tetragonal YOCl [P4/nmm, tetragonal] by G0W0 with spin-orbit coupling → calculated E$_g$ 7.15 eV
KTeO$_2$F [Cm, monoclinic] by r2SCAN → mass per unit volume 3.78 g cm⁻³, ΔE vs. competing phases 119 meV per atom, cohesive energy of the solid 3.65 eV/atom
rock salt MgSe [Fm-3m, cubic] by r2SCAN → formation energy from the elements -1.46 eV/atom [measured: formation enthalpy -272.3 kJ/mol (rocksalt, 298 K)]
Ca$_2$PF [Pmmn, orthorhombic] by r2SCAN → m$_h$* along the lightest direction 0.17 m₀, valence-band DOS effective mass 1.70 m₀, splitting between the top two valence bands at the VBM 0.05 eV, minimum energy spacing between the highest and second-highest valence bands near the band edge 0.00 eV, splitting between the spin-up and spin-down valence band maxima 0.00 eV
cubic perovskite RbTaO$_3$ by r2SCAN → rigidity modulus 138.2 GPa, modulus of elasticity in tension 339 GPa
double perovskite LiLa$_2$MoO$_6$ by r2SCAN+U → formation energy from the elements -3.03 eV/atom
valentinite (Sb$_2$O$_3$), non-spin-polarized by r2SCAN+rVV10 → compression modulus 33 GPa [measured: Sb2O3 (orthorhombic beta (valentinite), Pccn): bulk modulus 40 GPa (powder, 300 K, synchrotron XRD in diamond anvil cell)]
Cu$_2$CoO$_3$ [Pmmn, orthorhombic] by r2SCAN+U → calculated minimum direct band gap 1.23 eV [measured: Cu2CoO3 (Pmmn): band gap 1.34 eV (nanostructure, diffuse reflectance)]
Cs$_2$AgNiF$_6$ [Cmmm, orthorhombic] by r2SCAN+U → net spin moment 0.00 μB per atom
Na$_3$PSe$_2$S$_2$ [P2$_1$2$_1$2, orthorhombic] by r2SCAN → atomic volume 22.9 Å^3/atom
LiCuMnTeO$_6$ [P1, triclinic] by r2SCAN+U → net spin moment 0.30 μB per atom
ScMgRuRh [F-43m, cubic] by PBE → net spin moment 0.00 μB per atom
ThCr2Si2-type BaCo$_2$As$_2$ [I4/mmm, tetragonal] by r2SCAN → formation energy from the elements -0.63 eV/atom
SmDy$_2$O$_4$I [Cmcm, orthorhombic] by PBE → formation energy from the elements -3.21 eV/atom
Rb2MgSnO4 [Pnnm] by r2SCAN+rVV10 → rigidity modulus 58 GPa, modulus of elasticity in tension 146 GPa
Cs$_2$CuNbSe$_4$ [Fddd, orthorhombic] by r2SCAN+rVV10 → formation energy from the elements -1.15 eV/atom